Task: estimate the DFT-HSE06 result for MgPbHfTiO6 (space group Amm2) (at 6 GPa).
Answer: calculated band gap 3.0 eV

Q: What does PBE+D3(BJ) give for As2Se3 (space group C2/m)?
A: The harmonic mean of the directional hole effective masses is 0.265 m_e.

Q: What does DFT-PBEsol give for ZnGeN2 (space group R3m) (at 3 GPa)?
A: The softest optical mode frequency at q = 0 (negative if unstable) is 117.0 cm-1.

Task: estimate the PET-OMat-S (machine-learned potential) result for CaMgH4 (space group P2_1/m) (-0.75% biaxial strain in the (010) plane).
Answer: softest optical mode frequency at q = 0 (negative if unstable) 98.09 cm-1

Q: What does DFT-PBE give for Ta3TiVC5 (space group I4mm) (+0.75% uniaxial strain along [001])?
A: The mean density of states in a window of roughly ±0.2 eV centred on E_F is 0.412 states/eV per atom, the total energy per atom referenced to zero strain is 1.107 meV/atom and the uniaxial stress (+ tensile, − compressive) is 4.441 GPa.

Task: estimate the PBE+D4 result for SrAuSi3 (space group I4mm).
Answer: calculated band gap 0.0 eV
As measured, it has a band gap of 0 eV (BaNiSn3 type, a metal, no gap).

Q: What does r²SCAN+rVV10 give for ordered WS0.75Se0.5Te0.75 (space group Pm) (-1.5% biaxial strain in the (001) plane)?
A: The volume per atom is 23 Å³ per atom.

Task: estimate the DFT-r2SCAN result for MgCu2SiSe4 (space group Pmn2_1) (-3% uniaxial strain along [100]).
Answer: volume per atom 22 Å³ per atom
In experiments on unstrained MgCu2SiSe4 (Pmn21), the volume is 21.98 Å³/atom (293 K, diffraction).